Computed values

[DFT-r2SCAN] BaMg2(AsO4)2 [R-3]: one-dimensional rms displacement of Ba atoms at 0 K = 0.042 Å, one-dimensional rms displacement of Mg atoms at 0 K = 0.050 Å, one-dimensional rms displacement of As atoms at 0 K = 0.034 Å, one-dimensional rms displacement of O atoms at 0 K = 0.057 Å
[r²SCAN+U] NaFe3(SO4)2(OH)6 [C2]: volume per atom = 10 Å³ per atom; vs observed: NaFe3(SO4)2(OH)6 (R-3m): volume 9.81 Å³/atom (220 K, diffraction)